[DFT (PBE)] ScAlO3 [R3c]: second-order elastic constant C13 = 89.77 GPa, second-order elastic constant C33 = 249.2 GPa, second-order elastic constant C44 = 95.89 GPa, ν_H = 0.267, isotropic aggregate V_P = 8.839 km/s, transverse wave speed c_T in a polycrystalline solid = 4.980 km/s; vs experiment: ScAlO3 (Pnma): transverse speed of sound = 4.86 km/s (polycrystal, bulk density 4.15 g/cm3); ScAlO3 (perovskite, Pnma): longitudinal speed of sound = 10.08 km/s (isotropic aggregate value)
[DFT (PBEsol)] IrCoGeSi [P21], +1% uniaxial strain along [001]: calculated energy gap = 0.00 eV
[DFT (PBE)] delafossite CuAlO2 [R-3m], +1.6% biaxial strain in the (0001) plane, other dimensions held: electron effective mass m* = 0.67 mₑ
[DFT (PBEsol)] Sr3Al2Sn2 [Immm]: volume per atom = 30.9 Å³/atom; vs experiment: volume = 31.21 Å³/atom (diffraction)
[PBEsol+D3(BJ)] GeC [P3m1]: volume per atom = 11.9 Å³/atom
[RPBE] InGaSe2 [P4/mmm]: lowest Γ-point phonon frequency excluding acoustic modes (imaginary reported as negative) = 49.02 cm⁻¹
[DFT-LDA] Zr2Ti4NbN7 [R-3m], at 6 GPa: density of electronic states g(E) within roughly 0.4 eV on either side of the Fermi level = 0.372 states/eV per atom
[DFT (PBEsol)] InLiH2F2 [R3m], pressure: 4 GPa: volume per atom = 10.2 Å³/atom
[HSE06 hybrid DFT] GeBiSbTe4, free-standing 2D crystal (remark: doubtful): ionization potential = 5.43 eV
[r2SCAN meta-GGA] Ni3Ag3Sn2 [P-4m2]: density of electronic states g(E) within roughly 0.2 eV on either side of the Fermi level = 0.490 states/eV per atom
[DFT (PBE)] Ta3AlC2 MAX phase, (10-10) in-plane biaxial strain of -1.2%: density of electronic states g(E) within roughly 0.4 eV on either side of the Fermi level = 0.203 states/eV per atom, E_strain = 5.650 meV/atom, average in-plane stress (tensile positive) = -5.817 GPa
[rSCAN] SnCSi6 [P-42m], uniaxial ε_[001] = +2.25%, ε_⊥ = 0: E_strain = 4.371 meV/atom, tension-positive uniaxial stress = 3.412 GPa
[revPBE] LaYLu2O6 [Pm], -2% [100] uniaxial strain: electron effective mass m* = 0.65 mₑ
[RPBE] Mn3NiN [Pm-3m] (remark: doubtful): volume per atom = 11.8 Å³/atom; vs experiment: volume = 11.74 Å³/atom (diffraction)
[SevenNet-l3i5 (machine-learned potential)] Ti3Ru5 [Im-3m] (remark: without LO-TO splitting): highest optical phonon frequency at Γ = 249 cm⁻¹
[DFT (PBE)] Mo2Ru3Co [Cm], +2.4% uniaxial strain along [010]: unit cell dimension a = 9.744 Å, cell length b = 2.810 Å, cell length c = 6.357 Å, density ρ = 10.91 g/cc, mean nearest-neighbor separation = 2.627 Å, shortest Co nearest-neighbour distance = 2.614 Å
[DFT (PBE)] CoNiCu [P3m1], -2% [1-100] uniaxial strain: density of electronic states g(E) within roughly 0.2 eV on either side of the Fermi level = 1.114 states/eV per atom, average band velocity magnitude at E_F = 2.927 10⁵ m/s, spin polarization near E_F = -68.92 %, maximum atom-resolved spin moment = 1.647 μ_B, E_strain = 2.945 meV/atom, tension-positive uniaxial stress = -4.327 GPa
[DFT (PBE)] Y2Sc2AlIn3N8 [P2], +0.75% uniaxial strain along [001]: volume per atom = 12.7 Å³/atom
[HSE06@PBE] baddeleyite (ZrO2): calculated energy gap = 5.57 eV; vs experiment: band gap = 5.5 eV
[MS2] Janus SnSSe: calculated energy gap = 1.07 eV; vs experiment: SnSSe (alloy, P-3m1): band gap = 1.59 eV (nanostructure, diffuse reflectance)
[r2SCAN meta-GGA] tetragonal ZrAl3, pressure: 5 GPa: volume per atom = 16.5 Å³/atom; vs experiment: ZrAl3 (I4/mmm) at ambient pressure: volume = 17.28 Å³/atom (diffraction)
[optB88-vdW] Li2GeMoO6 [R-3]: formation energy per atom = -2.13 eV per atom
[DFT (PBE)] Mg3ZnO4 [P4/mmm]: density ρ = 4.298 g/cc, mean nearest-neighbor separation = 2.126 Å, unit cell dimension a = 3.024 Å, cell length c = 8.545 Å, shortest Zn–X distance (X any atom) = 2.139 Å
[DFT (PBE)] simple cubic Sb, pressure: 2 GPa: average band velocity magnitude at E_F = 16.09 10⁵ m/s